Simulation summary

According to SevenNet-0 (machine-learned potential), cubic PbHfS3 [#221] has a formation energy of -1.0 eV/atom.
When unstrained In2Ge2O7 (C2/m) is measured, the volume is 12.73 Å³/atom (300 K, diffraction). At the GGA-PBEsol level, In2Ge2O7 [Fd-3m] (+1.2% uniaxial strain along [110]) shows a volume of 11 Å³/atom.
At the GW (G0W0 from HSE06) level, monoclinic C6Br4O6Ru2 [#12] shows a computed smallest direct gap of 5.252 eV.
According to SevenNet-l3i5 (machine-learned potential), monoclinic RbKLiP [#11] (remark: without LO-TO splitting) has a highest zone-center phonon frequency of 466 cm-1.
At the evGW0@r2SCAN level, tetragonal CsAuC2 [#131] shows a computed band gap of 3.6 eV.
According to MS-PBEl, PbHg2SSe2 [P3m1] has a density of states within about 0.2 eV of the Fermi level of 0.176 states/eV per atom.
At the r²SCAN level, GaAl5P4As2 [Cm] shows a hole mass (harmonic mean over directions) of 0.382 m_e.
At the EAM (force field) level, Au4Cu3 [I4/mmm] (remark: doubtful: it relaxed to a cell whose proportions differ from the given one's by over 8%) shows an elastic constant C44 of 62.55 GPa, a Poisson's ratio (Hill average) of 0.395, a longitudinal speed of sound in a polycrystal of 3.476 km/s, a transverse speed of sound in a polycrystal of 1.449 km/s and an elastic Debye temperature of 198.4 K.
At the HSE06 level, cubic Ca6Ga2O [#225] (remark: without LO-TO splitting) shows a highest zone-center phonon frequency of 308 cm-1.
According to PBEsol0, Cs2LiTiCl6 [P-3m1] has a largest spin moment on one atom of 0.865 μB.
At the LDA level, tetragonal TiCoNi2Al4 [#123] shows a density of states within about 0.2 eV of the Fermi level of 0.556 states/eV per atom.
According to r²SCAN, BaSrRu2O6 [Imm2] has a lattice constant a of 5.619 Å, a lattice constant b of 7.933 Å, a lattice constant c of 5.656 Å, a density of 6.890 g/cm³, a mean distance to the nearest neighbour of 2.118 Å and a shortest distance from Sr to its first shell of neighbours of 2.559 Å.
According to GGA-PBEsol, monoclinic Pd2CoSn4 [#12] (-3% equibiaxial strain in (001)) has a density of states within about 0.2 eV of the Fermi level of 0.419 states/eV per atom, an energy relative to the unstrained cell of 15.87 meV/atom and a mean in-plane stress, positive in tension of -4.739 GPa.
According to r²SCAN, cubic Mn4Rh4Ir3PtSi4 [#215] has a volume of 13 Å³/atom.
According to r²SCAN, rhombohedral GeSn8C [#160] (pressurized to 1 GPa) has a change in volume of -1.948 %.
At the GGA-PBEsol level, orthorhombic Sc3Nb3Rh4In6 [#38] shows a formation energy of -0.5 eV/atom.
At the r²SCAN level, trigonal Fe9Al2Ge [#164] shows a net magnetic moment of 1.8 μB/atom.
According to GGA-PBEsol, zinc-blende mercury telluride (-1% equibiaxial strain in (110)) has an energy relative to the unstrained cell of 1.408 meV/atom and a mean in-plane stress, positive in tension of -0.669 GPa.
At the Hartree-Fock level, monoclinic InNbP2O8 [#12] (pressurized to 3 GPa) shows an onset of strong absorption (10 per μm) of 8.745 eV, a reflectance at 589 nm of 5.725 %, a refractive index at 589 nm of 1.629, an extinction coefficient at 589 nm of 0.000, a refractive index at 193 nm of 1.745 and an extinction coefficient at 193 nm of 0.000.
At the GGA-PBEsol level, cubic potassium hexabromotellurate [#225] (uniaxial [001] strain of -1%) shows an energy relative to the unstrained cell of 0.132 meV/atom and a uniaxial stress, positive in tension of -0.128 GPa.
At the r²SCAN level, Sr5Bi2OSe [P4/mmm] shows a hole mass (harmonic mean over directions) of 0.224 m_e, a shear modulus (Hill average) of 27.62 GPa, a Young's modulus (Hill average) of 67.73 GPa, an elastic constant C11 of 83.97 GPa and an elastic constant C12 of 18.91 GPa.
According to r²SCAN, rhombohedral FeSnPb2O6 [#148] (R-3 configuration, 100% heteroatomic pairs) has a net magnetic moment of 0.4 μB/atom.
At the r2SCAN+D3(BJ) level, orthorhombic CuHS [#39] shows a computed band gap of 0.7 eV.
When AlN (zinc blende, F-43m) at ambient pressure is measured, the band gap is 5.34 eV (indirect). At the GW (G0W0 from HSE06) level, AlN [F-43m] (at 6 GPa) shows a computed band gap of 5.4 eV.
According to HSE06, LiBSe2 [I-42d] (-0.5% uniaxial strain along [001]) has a lattice constant a of 5.659 Å, a lattice constant c of 8.761 Å, a density of 4.159 g/cm³, a mean distance to the nearest neighbour of 2.184 Å, a shortest distance from Li to its first shell of neighbours of 2.535 Å and a longest distance from Li to its first shell of neighbours of 2.535 Å.
According to GGA-PBEsol, tetragonal CeAu2Ga2 [#139] (keeping the CeAu2Si2 lattice) has a spin polarisation near the Fermi level of 51.57 %.
At the r²SCAN level, monoclinic ordered Mg1.5Zn0.25Cd0.25CoSi [#8] (keeping the Mg6Ir4ZnCdSi4 lattice) shows a computed band gap of 0.0 eV.
At the HSE06 level, monoclinic HfTaSeTe3 [#6] ((001) in-plane biaxial strain of +2%, no out-of-plane cell relaxation) shows a density of states within about 0.2 eV of the Fermi level of 0.362 states/eV per atom.
In experiments on ZnO (P63mc), the volume is 11.80 Å³/atom (diffraction). According to rigid-ion Morse (force field), ZnO [I4/m] has a volume of 14 Å³/atom.
At the LDA level, Ag2CdSnSe4 [Aem2] (remark: doubtful: it includes the strain energy of another functional's geometry) shows an energy relative to the I-42m order of 60.37 meV/atom.
Measurements on ZrSi (Cmcm) find a volume of 17.49 Å³/atom (diffraction). At the GGA-PBEsol level, CrB-type zirconium monosilicide shows a volume of 17 Å³/atom.
According to GGA-PBEsol, monoclinic Y5Se7 [#12] (keeping the Y5S7 lattice) has a density of states within about 0.4 eV of the Fermi level of 0.207 states/eV per atom.